Calculated properties

Formula & Symmetry & System & expt. & Theory & Computed minimum direct band gap [eV] \\
\hline
rocksalt lithium fluoride & - & - & band gap 13.6 eV (direct) & GW (G0W0 from LDA) & 14.87 \\
rhombohedral Zn₄HgS₅ & No. 160 & +0.5% axial strain in the [11̄00] direction & - & PBEsol & 0.846 \\
Mg2Cd2SeTe3 & Cm & - & - & PBEsol & 1.241 \\
GeBiSbSe₄ & - & 2D sheet & - & HSE06@PBE & 0.841 \\
trigonal AlScCu₂O₄ & No. 164 & - & - & GW (G0W0 from PBE) & 3.522 \\
fluorite-type SrCl2 & Fm-3m & +2.25% shear strain between [110] and [001] & unstrained SrCl2 (Fm-3m): band gap 7.5 eV (Cl K and L2) & GW (G0W0 from PBE) & 7.876 \\
quartz (silicon(IV) oxide) & No. 152 & +1% biaxial strain parallel to (112̄0) & unstrained SiO2 (P42/mnm): optical gap 8.75 eV (single crystal, 290 K, optical absorption threshold) & r2SCAN & 6.580 \\
hexagonal Lu₂SSe₂ & No. 187 & lattice fixed to that of Y₂SSe₂ & - & PBE & 1.536 \\
monoclinic V₂LiNaO₆ & No. 15 & +2% biaxial strain parallel to (001) & - & HSE06 & 4.698 \\
Ge2SnSiO8 & Pm & -0.5% biaxial strain in the (001) plane & - & HSE06@PBE & 3.668 \\
monoclinic Ge₃SiO₈ & No. 12 & - & - & HSE06 & 4.272 \\
SrSnTi2O6 & P4/mmm & at 4 GPa & - & PBE & 1.594 \\